{"formula": "VFeSb", "sg": "F-43m", "xc": "PET-OMat-S (machine-learned potential)", "longitudinal acoustic velocity (polycrystalline average) [km/s]": 5.437, "polycrystalline transverse sound velocity [km/s]": 2.791, "elastic Debye temperature θ_D [K]": 368.2}
{"formula": "rock-salt InN", "sg": "Fm-3m", "xc": "LDA", "longitudinal acoustic velocity (polycrystalline average) [km/s]": 6.243, "polycrystalline transverse sound velocity [km/s]": 3.570, "elastic Debye temperature θ_D [K]": 510.2, "experimental value": "InN (wurtzite, P63mc): Debye temperature = 660 K (calorimetric, calorimetry)"}
{"formula": "rock-salt indium monoselenide", "xc": "SevenNet-l3i5 (machine-learned potential)", "longitudinal acoustic velocity (polycrystalline average) [km/s]": 3.369, "polycrystalline transverse sound velocity [km/s]": 1.668, "elastic Debye temperature θ_D [K]": 187.8, "experimental value": "InSe (hexagonal): Debye temperature = 190 K"}
{"formula": "rock-salt cadmium selenide", "xc": "MACE-MPA-0 (machine-learned potential)", "longitudinal acoustic velocity (polycrystalline average) [km/s]": 3.701, "polycrystalline transverse sound velocity [km/s]": 1.978, "elastic Debye temperature θ_D [K]": 229.1, "experimental value": "CdSe (P63mc): longitudinal speed of sound = 3.86 km/s (single crystal, 300 K, piezoelectrically active mode), transverse speed of sound = 1.622 km/s (polycrystal, 295 K, ultrasonic pulse-echo), Debye temperature = 181 K"}
{"formula": "Na₂InAl", "sg": "F4̄3m, #216", "case": "at the lattice parameters of Na₂InGa", "xc": "SevenNet-l3i5 (machine-learned potential)", "longitudinal acoustic velocity (polycrystalline average) [km/s]": 3.418, "polycrystalline transverse sound velocity [km/s]": 1.563, "elastic Debye temperature θ_D [K]": 182.5}
{"formula": "delta-tantalum nitride", "sg": "Fm3̄m, #225", "xc": "PET-OMat-S (machine-learned potential)", "longitudinal acoustic velocity (polycrystalline average) [km/s]": 5.130, "polycrystalline transverse sound velocity [km/s]": 2.214, "elastic Debye temperature θ_D [K]": 337.1}
{"formula": "rock-salt TiN", "sg": "Fm-3m", "case": "on the lattice of GaN", "xc": "PET-OMAD-S (machine-learned potential)", "longitudinal acoustic velocity (polycrystalline average) [km/s]": 9.437, "polycrystalline transverse sound velocity [km/s]": 5.467, "elastic Debye temperature θ_D [K]": 855.7, "experimental value": "unstrained TiN (B1, Fm-3m): Debye temperature = 636 K (calorimetric, computed per mole of metal atoms only, low-temperature specific heat); unstrained TiN (Fm-3m): longitudinal speed of sound = 9.4 km/s (Brillouin scattering), transverse speed of sound = 5.72 km/s (Brillouin scattering)"}
{"formula": "cubic perovskite barium stannate", "case": "starting from the P4mm structure", "xc": "GGA-PBE", "remark": "doubtful", "longitudinal acoustic velocity (polycrystalline average) [km/s]": 5.911, "polycrystalline transverse sound velocity [km/s]": 3.588, "elastic Debye temperature θ_D [K]": 477.9, "experimental value": "longitudinal speed of sound = 6150 m/s (cubic perovskite), transverse speed of sound = 3814 m/s, or 3.814 km/s (cubic, ceramic, ultrasonic pulse-echo), Debye temperature = 522 K (polycrystal, 95% dense, from elastic constants, ultrasonic pulse-echo sound speeds)"}
{"formula": "La2V2O7", "sg": "Fd-3m", "xc": "PET-OMat-S (machine-learned potential)", "longitudinal acoustic velocity (polycrystalline average) [km/s]": 6.693, "polycrystalline transverse sound velocity [km/s]": 3.405, "elastic Debye temperature θ_D [K]": 483.9}
{"formula": "skutterudite iridium triphosphide", "sg": "Im3̄, #204", "xc": "GGA-PBEsol", "longitudinal acoustic velocity (polycrystalline average) [km/s]": 6.821, "polycrystalline transverse sound velocity [km/s]": 4.003, "elastic Debye temperature θ_D [K]": 523.7}
{"formula": "W₇Co", "sg": "Im3̄m, #229", "xc": "PET-OMat-S (machine-learned potential)", "longitudinal acoustic velocity (polycrystalline average) [km/s]": 4.941, "polycrystalline transverse sound velocity [km/s]": 2.611, "elastic Debye temperature θ_D [K]": 347.6}
{"formula": "Fe3Mn", "sg": "Pm-3m", "xc": "MACE-MPA-0 (machine-learned potential)", "longitudinal acoustic velocity (polycrystalline average) [km/s]": 5.240, "polycrystalline transverse sound velocity [km/s]": 3.377, "elastic Debye temperature θ_D [K]": 496.6}
{"formula": "rubidium cadmium bromide", "sg": "Pm3̄m, #221", "xc": "SevenNet-0 (machine-learned potential)", "longitudinal acoustic velocity (polycrystalline average) [km/s]": 3.071, "polycrystalline transverse sound velocity [km/s]": 1.552, "elastic Debye temperature θ_D [K]": 158.9}
{"formula": "RuGe", "sg": "Pm3̄m, #221", "case": "at the lattice parameters of RuSi", "xc": "GGA-PBE", "longitudinal acoustic velocity (polycrystalline average) [km/s]": 6.586, "polycrystalline transverse sound velocity [km/s]": 3.226, "elastic Debye temperature θ_D [K]": 463.0}
{"formula": "Cr", "sg": "Im-3m", "xc": "SevenNet-l3i5 (machine-learned potential)", "longitudinal acoustic velocity (polycrystalline average) [km/s]": 7.085, "polycrystalline transverse sound velocity [km/s]": 3.434, "elastic Debye temperature θ_D [K]": 507.4, "experimental value": "longitudinal speed of sound = 6.61 km/s (at 293 K), transverse speed of sound = 4.005 km/s (polycrystal, 293 K), Debye temperature = 610 K"}
{"formula": "K₂WAgBr₆", "sg": "Fm3̄m, #225", "xc": "PET-OMat-S (machine-learned potential)", "longitudinal acoustic velocity (polycrystalline average) [km/s]": 2.759, "polycrystalline transverse sound velocity [km/s]": 1.254, "elastic Debye temperature θ_D [K]": 132.2}
{"formula": "rock-salt strontium selenide", "xc": "PET-OMAD-S (machine-learned potential)", "longitudinal acoustic velocity (polycrystalline average) [km/s]": 4.046, "polycrystalline transverse sound velocity [km/s]": 2.398, "elastic Debye temperature θ_D [K]": 255.2}
{"formula": "rock-salt lead telluride", "xc": "GGA-PBEsol", "longitudinal acoustic velocity (polycrystalline average) [km/s]": 3.130, "polycrystalline transverse sound velocity [km/s]": 1.817, "elastic Debye temperature θ_D [K]": 186.7, "experimental value": "longitudinal speed of sound = 2910 m/s (rock-salt, ultrasonic), transverse speed of sound = 1610 m/s (300 K, ultrasonic pulse-echo), Debye temperature = 125 K (cubic, single crystal)"}
{"formula": "rock-salt tin telluride", "sg": "Fm3̄m, #225", "xc": "PW91", "longitudinal acoustic velocity (polycrystalline average) [km/s]": 3.537, "polycrystalline transverse sound velocity [km/s]": 2.102, "elastic Debye temperature θ_D [K]": 216.8, "experimental value": "longitudinal speed of sound = 3005 m/s, transverse speed of sound = 1750 m/s, or 1.75 km/s (ultrasonic pulse echo), Debye temperature = 132 K (cubic)"}
{"formula": "MoPtSi", "sg": "F4̄3m, #216", "xc": "MACE-MPA-0 (machine-learned potential)", "longitudinal acoustic velocity (polycrystalline average) [km/s]": 4.766, "polycrystalline transverse sound velocity [km/s]": 1.331, "elastic Debye temperature θ_D [K]": 176.1}
{"formula": "Mn₃Pt", "sg": "Pm3̄m, #221", "xc": "MACE-MPA-0 (machine-learned potential)", "remark": "not the ground state", "longitudinal acoustic velocity (polycrystalline average) [km/s]": 4.647, "polycrystalline transverse sound velocity [km/s]": 2.686, "elastic Debye temperature θ_D [K]": 373.1}
{"formula": "tantalum carbide", "sg": "Fm3̄m, #225", "case": "at the lattice parameters of VC", "xc": "PET-OMat-S (machine-learned potential)", "longitudinal acoustic velocity (polycrystalline average) [km/s]": 8.074, "polycrystalline transverse sound velocity [km/s]": 3.886, "elastic Debye temperature θ_D [K]": 625.2, "experimental value": "unstrained TaC (NaCl type, Fm-3m): Debye temperature = 616 K (calorimetric)"}
{"formula": "AlN", "sg": "Fm-3m", "xc": "SevenNet-l3i5 (machine-learned potential)", "longitudinal acoustic velocity (polycrystalline average) [km/s]": 11.14, "polycrystalline transverse sound velocity [km/s]": 6.587, "elastic Debye temperature θ_D [K]": 1069, "experimental value": "AlN (P63mc): longitudinal speed of sound = 10400 m/s (single crystal, thickness extensional mode); AlN (wurtzite, P63mc): transverse speed of sound = 6333 m/s, or 6.333 km/s, Debye temperature = 1150 K"}
{"formula": "HgAg3", "sg": "Pm-3m", "xc": "PET-OMAD-S (machine-learned potential)", "longitudinal acoustic velocity (polycrystalline average) [km/s]": 3.559, "polycrystalline transverse sound velocity [km/s]": 1.671, "elastic Debye temperature θ_D [K]": 215.7}